DFT results

Task: estimate the PET-OMAD-S (machine-learned potential) result for HfTa2Si2C5 (#160).
Answer: volume 12.9 Å³/atom

Q: What does HSE06 hybrid DFT give for In5AlAs6 (#6)?
A: The volume is 27.4 Å³/atom.

Task: estimate the r2SCAN+rVV10 result for NbMo3Se2Te6 (P3m1).
Answer: volume 24.8 Å³/atom

Task: estimate the PET-MAD-S 1.6 (machine-learned potential) result for Sn2Sb2Te3S2 (#8) ((100) in-plane biaxial strain of -4.5%).
Answer: volume 29.7 Å³/atom

Q: What does PET-OMat-S (machine-learned potential) give for Lu2GaSi2 (#71)?
A: The volume is 19.3 Å³/atom.

Q: What does PET-OMat-S (machine-learned potential) give for layered perovskite Sr2Nb2O7 (#36) (uniaxial [001] strain of -2.4%)?
A: The volume is 14.3 Å³/atom.
In the lab, unstrained Sr2Nb2O7 (Cmc21) shows a volume of 13.58 Å³/atom (diffraction).

Q: What does MACE-MPA-0+D3(BJ) (machine-learned potential) give for chalcopyrite LiGaTe2?
A: The volume is 28.7 Å³/atom.

Task: estimate the r2SCAN+rVV10 result for 4H-SnS2 (at 6 GPa).
Answer: volume 20.4 Å³/atom

Task: estimate the HSE06 hybrid DFT result for Fe3B (#121) ((100) in-plane biaxial strain of -3.6%) (remark: doubtful).
Answer: volume 10.1 Å³/atom

Q: What does MACE-MPA-0 (machine-learned potential) give for Na2NiO2 (#71)?
A: The volume is 13.4 Å³/atom.
In experiments on Na2NiO2 (Cmc21), the volume is 11.84 Å³/atom (diffraction).

Q: What does r2SCAN+D3(BJ) give for C2H6Hg (#14) (at 0.5 GPa)?
A: The volume is 10.0 Å³/atom.

Q: What does DFT (PBEsol) give for CaPtGa6 (#123) ((001) in-plane biaxial strain of -0.5%)?
A: The volume is 18.8 Å³/atom.

Q: What does BEEF-vdW give for Ti2SnS3Se3 (#156) (uniaxial [1-100] strain of -0.5%)?
A: The volume is 24.1 Å³/atom.

Q: What does PET-MAD-S 1.6 (machine-learned potential) give for Tl2S5 (#12)?
A: The volume is 24.9 Å³/atom.
When Tl2S5 (P212121) is measured, the volume is 25.97 Å³/atom (diffraction).

Task: estimate the DFT (PBEsol) result for InGa3BP5 (R3m).
Answer: volume 19.3 Å³/atom

Task: estimate the DFT (PBEsol) result for InGaPSb (#160) (uniaxial [11-20] strain of -1.5%).
Answer: volume 26.8 Å³/atom